DFT results

compound	space group	case	functional	remark	result	expt.
rhombohedral Zr2CS	#160	-	SCAN	-	volume 15 Å³/atom	Zr2CS (P63/mmc): volume 15.12 Å³/atom (diffraction)
cubic PdMgTe	#216	-	r2SCAN	-	energy of formation -0.7 eV/atom	-
BaScAgTeSe2	Cmc21	-	SG4	-	volume 26 Å³/atom	-
orthorhombic AlInPAs	#25	+3% biaxial strain in the (001) plane, other dimensions held	rSCAN	-	calculated smallest direct gap 1.213 eV	-
orthorhombic Al3PtRu2	#65	-	PET-OMAD-S (machine-learned potential)	-	lowest optical phonon at the zone centre (negative if imaginary) 113.9 cm⁻¹	-
rhombohedral As2Sb2S3	#166	-	LDA	without LO-TO splitting	top optical phonon 275 cm-1	-
hexagonal CdCsP	#194	-	r2SCAN	-	energy of formation -0.4 eV/atom	-
orthorhombic InCsSe	#63	-	BEEF-vdW	-	energy of formation -0.8 eV/atom	-